Simulation summary

triclinic C10H7F2N3O in P-1, at p = 0.5 GPa; HSE06+D3; V/N: 10 Å3/atom [observed: C10H7F2N3O (P-1) at ambient pressure: volume 10.66 Å³/atom (294 K, diffraction)]
AgAlZrSe4 in I-4; SCAN; electron band mass: 0.83 m₀
orthorhombic Mg2Cd2ZnTe5 in Imm2; mBJ; electron band mass: 0.19 m₀
orthorhombic Ti2Pd2GaSb in Ama2, at p = 2.5 GPa; SG4; V/N: 18 Å3/atom
cubic Ca2ZrPdO6 in Fm-3m, keeping the Ba2ZrPdO6 lattice; TASK; computed direct band gap: 1.593 eV
orthorhombic Mg6Pd2AlGa in Pmm2, [010] axis strained by +1%, remaining dimensions unchanged; DFT-LDA; D(E) averaged from about 0.2 eV below to about 0.2 eV above EF: 0.364 states/eV per atom
cubic RuAg in Pm-3m; r2SCAN meta-GGA; V/N: 15 Å3/atom
orthorhombic Co2Ni3Si10 in Immm, +2.4% (001) biaxial strain; DFT (PBEsol); D(E) averaged from about 0.4 eV below to about 0.4 eV above EF: 0.202 states/eV per atom; energy difference ΔE with respect to the unstrained lattice: 14.23 meV/atom; mean in-plane normal stress in the tension-positive convention: 7.104 GPa